DFT results

rhombohedral ordered Ga0.5Al0.5N [R-3m], at 6 GPa / CAM-B3LYP / calculated Eg (direct) 7.554 eV
trigonal AlIn5As6 [P3m1], -2.25% uniaxial strain along [1-100] / DFT-r2SCAN / energy relative to the unstrained structure 3.603 meV/atom / σ (uniaxial, tension positive) -1.847 GPa
FeB-type TiSi [Pnma], +0.5% biaxial strain in the (001) plane / DFT-PBEsol / average volume per atom 14.6 Å3/atom
W3V [P4/mmm] / PET-OMAD-S (machine-learned potential) / bulk modulus B 267 GPa
cubic perovskite SrGeO3 / revTPSS (remark: doubtful: the gap is so narrow that the bands may be crossed or inverted) / calculated band gap Eg 0.09 eV [measured: band gap 2.7 eV (cubic perovskite)]
monoclinic Ga3BAsBi3 [Cm] / DFT-r2SCAN / electronic DOS in a window of about ±0.4 eV centered on the Fermi energy 0.059 states/eV per atom / highest Γ-point phonon frequency of the simulation cell 528.1 cm⁻¹ / energy relative to the composition-weighted average of Ga4AsBi3 and B4AsBi3 in their I-42m forms 47.73 meV/atom
MnFe2CuN [P4/mmm] / DFT-r2SCAN / electronic DOS in a window of about ±0.2 eV centered on the Fermi energy 0.450 states/eV per atom / DOS spin polarization near EF -53.18 % / largest local magnetic moment (spin contribution) 3.302 μ_B
tetragonal Ni3V [I4/mmm], on the lattice of TaNi3 / DFT-PBEsol / ρλ figure of merit for basal-plane transport 12.70 10⁻¹⁶ Ω m² / ρλ product along [001] 12.56 10⁻¹⁶ Ω m²
hexagonal Hf4AsC2S [P-6m2] / HSE03 / calculated band gap Eg 0.00 eV
PN2F5 [P1] / HSE06+D3(BJ) / calculated band gap Eg 10.36 eV
trigonal Cu2Ni [P-3m1], +2.25% uniaxial strain along [11-20] / DFT-r2SCAN / average volume per atom 11.1 Å3/atom
trigonal Bi2CoO6 [P-31m], +1.6% uniaxial strain along [0001] / PBEsol+SOC / net spin moment 0.35 μ_B/atom